First-principles data

According to r²SCAN, Mn substituting for Cu in NaCuZrS3 [Cmcm] (1 in 6) has a theoretical largest eigenvalue gap in the neighborhood of the Fermi level of 0.644 eV and a theoretical energy separation between the highest filled and lowest empty states of 0.000 eV. Experiment gives undoped NaCuZrS3 (Cmcm) a band gap of 1.4 eV (powder, diffuse reflectance).

According to r²SCAN+D3(BJ)-ATM, Sb_As in half-Heusler AsIrTi [F-43m] (1 in 16) has a theoretical largest eigenvalue gap in the neighborhood of the Fermi level of 1.168 eV and a theoretical energy separation between the highest filled and lowest empty states of 1.168 eV.

At the r²SCAN level, Li_i⁰ in monoclinic GeLa2NiO6 [C2/m] (30-atom cell) (remark: not the ground state) shows a theoretical largest eigenvalue gap in the neighborhood of the Fermi level of 1.963 eV and a theoretical energy separation between the highest filled and lowest empty states of 0.000 eV.

According to r²SCAN, Gd substituting for Zr in Ruddlesden-Popper Ba2ZrO4 [I4/mmm] (1 in 5) has a theoretical largest eigenvalue gap in the neighborhood of the Fermi level of 3.501 eV and a theoretical energy separation between the highest filled and lowest empty states of 0.310 eV.

At the r²SCAN+SOC level, Cs_i⁰ in trigonal Cs2H6Si [P-3m1] (54-atom cell) shows a theoretical largest eigenvalue gap in the neighborhood of the Fermi level of 2.551 eV and a theoretical energy separation between the highest filled and lowest empty states of 0.000 eV.

According to HSE06, S_O (3-fold site) in orthorhombic Mg2O5W [Cmcm] (1 in 30) has a theoretical largest eigenvalue gap in the neighborhood of the Fermi level of 3.139 eV and a theoretical energy separation between the highest filled and lowest empty states of 3.139 eV.

According to r²SCAN0, Au_Mg in monoclinic CoF5Mg [C2/c] (1 in 8) (remark: not the ground state; doubtful: the run may have ended in a false, metastable or unconverged electronic or spin state) has a theoretical largest eigenvalue gap in the neighborhood of the Fermi level of 2.582 eV, a theoretical energy separation between the highest filled and lowest empty states of 2.582 eV, a total spin moment per cell of 27 μ_B and a largest local magnetic moment (spin contribution) of 3.413 μ_B.

According to HSE06, trigonal Cd7HgS6Te2 [P3m1] has a theoretical largest eigenvalue gap in the neighborhood of the Fermi level of 0.218 eV and a theoretical energy separation between the highest filled and lowest empty states of 0.218 eV.

At the HSE06 level, a neutral Br-on-I antisite in Ba2F2BrI [P4mm] (24-atom cell) shows a theoretical largest eigenvalue gap in the neighborhood of the Fermi level of 5.551 eV and a theoretical energy separation between the highest filled and lowest empty states of 5.551 eV.

At the r²SCAN+rVV10 level, V_O⁰ (next to 2 Al) in monoclinic AlGeLaO5 [C2/c] (32-atom cell) shows a theoretical largest eigenvalue gap in the neighborhood of the Fermi level of 2.519 eV and a theoretical energy separation between the highest filled and lowest empty states of 1.691 eV.

According to HSE06, trigonal GeO6SiSn [P312] has a theoretical largest eigenvalue gap in the neighborhood of the Fermi level of 4.173 eV and a theoretical energy separation between the highest filled and lowest empty states of 4.173 eV.

According to MGGAC, Cs substituting for Rb in RbBaRhF6 [F-43m] (1 in 4) has a theoretical largest eigenvalue gap in the neighborhood of the Fermi level of 3.416 eV and a theoretical energy separation between the highest filled and lowest empty states of 3.416 eV.

At the PBEsol level, V_Tl⁰ in monoclinic La2NaTe4Tl [P2/m] (32-atom cell) shows a theoretical largest eigenvalue gap in the neighborhood of the Fermi level of 1.114 eV and a theoretical energy separation between the highest filled and lowest empty states of 0.000 eV.

At the HSE06 level, Na_K in hexagonal potassium dichloroiodate [P6_3/mmc] (1 in 8) shows a theoretical largest eigenvalue gap in the neighborhood of the Fermi level of 3.098 eV and a theoretical energy separation between the highest filled and lowest empty states of 3.098 eV.

According to r²SCAN, P_N in rhombohedral barium nitride hydride [R3m] (1 in 7) has a theoretical largest eigenvalue gap in the neighborhood of the Fermi level of 1.682 eV and a theoretical energy separation between the highest filled and lowest empty states of 1.682 eV.

At the BEEF-vdW level, Se_F (2-fold site) in tetragonal CrF5Rb2 [P4/mmm] (1 in 20) (remark: doubtful: the moment doesn't fit the electron count, so bands are partly filled on this k-mesh) shows a theoretical largest eigenvalue gap in the neighborhood of the Fermi level of 0.944 eV and a theoretical energy separation between the highest filled and lowest empty states of 0.019 eV.

According to HISS, hexagonal WSi2 [P6222] has a theoretical largest eigenvalue gap in the neighborhood of the Fermi level of 0.490 eV and a theoretical energy separation between the highest filled and lowest empty states of 0.490 eV. When WSi2 (hexagonal, P6222) is measured, the band gap is 0.4 eV (film, thermal gap from intrinsic region above 800 K, metastable phase, sheet resistivity vs temperature).

At the HSE06 level, As_Se (site 2 of 4) in rhombohedral Cd5MgSe6 [R3] (1 in 12) shows a theoretical largest eigenvalue gap in the neighborhood of the Fermi level of 1.465 eV and a theoretical energy separation between the highest filled and lowest empty states of 0.000 eV.

According to optB88-vdW, hexagonal CN2O2Y2 [P6_3/mmc] has a theoretical largest eigenvalue gap in the neighborhood of the Fermi level of 3.948 eV and a theoretical energy separation between the highest filled and lowest empty states of 3.948 eV.

At the HSE06 level, trigonal Se3Sn2Sr [P-3m1] shows a theoretical largest eigenvalue gap in the neighborhood of the Fermi level of 0.849 eV and a theoretical energy separation between the highest filled and lowest empty states of 0.849 eV.

At the SCAN0 level, Pb substituting for V in scheelite-type ScVO4 [I41/a] (25% Pb) shows a theoretical largest eigenvalue gap in the neighborhood of the Fermi level of 3.145 eV, a theoretical energy separation between the highest filled and lowest empty states of 0.627 eV, a total spin moment per cell of 1 μ_B and a largest local magnetic moment (spin contribution) of 0.299 μ_B. When undoped ScVO4 (I41/amd) is measured, the optical gap is 3.49 eV (77 K, lowest band of the luminescence excitation spectrum).

At the AK13 level, Se_Te (site 1 of 4) in monoclinic CuGa5Te8 [C2] (1 in 24) shows a theoretical largest eigenvalue gap in the neighborhood of the Fermi level of 0.605 eV and a theoretical energy separation between the highest filled and lowest empty states of 0.605 eV.

At the HSE06 level, Cl_Se (site 3 of 5) in triclinic Pb8Se5Sn2Te5 [P1] (1 in 10) shows a theoretical largest eigenvalue gap in the neighborhood of the Fermi level of 0.704 eV and a theoretical energy separation between the highest filled and lowest empty states of 0.000 eV.

According to HSE06, Zn_In (next to 1 As and 3 Sb) in triclinic Al4AsIn2Sb5 [P1] (1 in 4) has a theoretical largest eigenvalue gap in the neighborhood of the Fermi level of 0.829 eV and a theoretical energy separation between the highest filled and lowest empty states of 0.000 eV.